Computed values

Q: What does PBEsol give for Mg2Zn5STe6 (R3m) (remark: doubtful)?
A: The cell length c is 74.21 Å.

Q: What does HSE06 give for SrBi2O6 (P-31m) (+3% biaxial strain in the (10-10) plane)?
A: The cell length c is 5.554 Å, the ρ_calc is 6.712 g/cm3, the ⟨dNN⟩ is 2.149 Å, the minimum distance from Sr to its nearest neighbors is 2.605 Å, the distance from strontium to the furthest atom in its first coordination sphere is 2.677 Å and the strain perpendicular to the (10-10) plane is -2.160 %.
Measurements on unstrained SrBi2O6 (P-31m) find a = 5.541, c = 5.34 Å (diffraction).

Q: What does r2SCAN give for intermetallic W2Cu3Zn (P4/mmm) (remark: doubtful: two programs disagree under PBEsol)?
A: The cell length c is 11.03 Å.

Q: What does r2SCAN give for the hafnium germanide Hf2Ge (I4/mcm) (+1.5% uniaxial strain along [100])?
A: The cell length c is 5.262 Å, the ρ_calc is 12.29 g/cm3, the ⟨dNN⟩ is 2.763 Å, the minimum distance from Hf to its nearest neighbors is 2.829 Å, the distance from hafnium to the furthest atom in its first coordination sphere is 3.582 Å and the mean ε_trans is -0.326 %.
In the lab, unstrained Hf2Ge (CuAl2 type, I4/mcm) shows a = 6.58, c = 5.37 Å.

Task: estimate the r2SCAN result for intermetallic Pt8NiPd (P4/m) (-1.6% biaxial strain in the (001) plane) (remark: doubtful: the cells may be in different spin or electronic states, so their differences needn't come from the stated change).
Answer: cell length c 3.994 Å, minimum distance from Pt to its nearest neighbors 2.625 Å, distance from platinum to the furthest atom in its first coordination sphere 2.837 Å and strain perpendicular to the (001) plane 2.336 %

Q: What does r2SCAN give for intermetallic WMo8 (I4/mmm) (+1.2% biaxial strain in the (100) plane)?
A: The cell length c is 3.191 Å, the ρ_calc is 11.02 g/cm3, the ⟨dNN⟩ is 2.745 Å, the minimum distance from W to its nearest neighbors is 2.746 Å, the distance from tungsten to the furthest atom in its first coordination sphere is 2.746 Å and the strain perpendicular to the (100) plane is -0.742 %.

Task: estimate the HSE06+D3 result for beryllium selenide (P4/nmm) (-0.5% uniaxial strain along [100]).
Answer: cell length c 5.763 Å, ρ_calc 3.928 g/cm3, ⟨dNN⟩ 2.238 Å, minimum distance from Be to its nearest neighbors 2.238 Å, distance from beryllium to the furthest atom in its first coordination sphere 2.243 Å and mean ε_trans 0.086 %
When unstrained BeSe (sphalerite, F-43m) is measured, the density is 4.315 g/cm³.

Task: estimate the r2SCAN result for NiAuPb2 (P-3m1) (-1.2% biaxial strain in the (10-10) plane).
Answer: cell length c 5.243 Å, ρ_calc 12.86 g/cm3, ⟨dNN⟩ 2.684 Å, minimum distance from Pb to its nearest neighbors 2.747 Å, distance from lead to the furthest atom in its first coordination sphere 2.934 Å and strain perpendicular to the (10-10) plane 1.415 %

Task: estimate the r2SCAN result for lithium zinc phosphate (I-4) (+0.5% uniaxial strain along [100]).
Answer: cell length c 7.389 Å, ρ_calc 3.361 g/cm3, ⟨dNN⟩ 1.666 Å, minimum distance from Li to its nearest neighbors 1.988 Å, distance from lithium to the furthest atom in its first coordination sphere 1.990 Å and mean ε_trans -0.166 %

Task: estimate the r2SCAN result for La3Zn2Ga (P4/mmm) (+0.75% biaxial strain in the (100) plane).
Answer: cell length c 11.52 Å, ρ_calc 6.376 g/cm3, ⟨dNN⟩ 3.249 Å, minimum distance from La to its nearest neighbors 3.234 Å, distance from lanthanum to the furthest atom in its first coordination sphere 3.299 Å and strain perpendicular to the (100) plane -0.852 %

Q: What does r2SCAN give for η-manganese(II) nitride (I4/mmm) (+3% biaxial strain in the (001) plane) (remark: doubtful: two programs disagree under PBEsol)?
A: The cell length c is 11.96 Å and the strain perpendicular to the (001) plane is -0.813 %.
Measurements on unstrained Mn3N2 (I4/mmm) find c = 12.131 Å (295 K, neutron powder diffraction).

Q: What does r2SCAN give for alpha-Ga2O3 (R-3c) (-1.2% biaxial strain in the (10-10) plane)?
A: The cell length c is 13.28 Å, the ρ_calc is 6.549 g/cm3, the ⟨dNN⟩ is 1.910 Å, the minimum distance from O to its nearest neighbors is 1.906 Å, the distance from oxygen to the furthest atom in its first coordination sphere is 2.085 Å and the strain perpendicular to the (10-10) plane is 1.003 %.
In experiments on unstrained Ga2O3 (R-3c), a = 4.982, c = 13.433 Å (powder). In experiments on unstrained Ga2O3 (alpha, R-3c), the density is 6.44 g/cm³.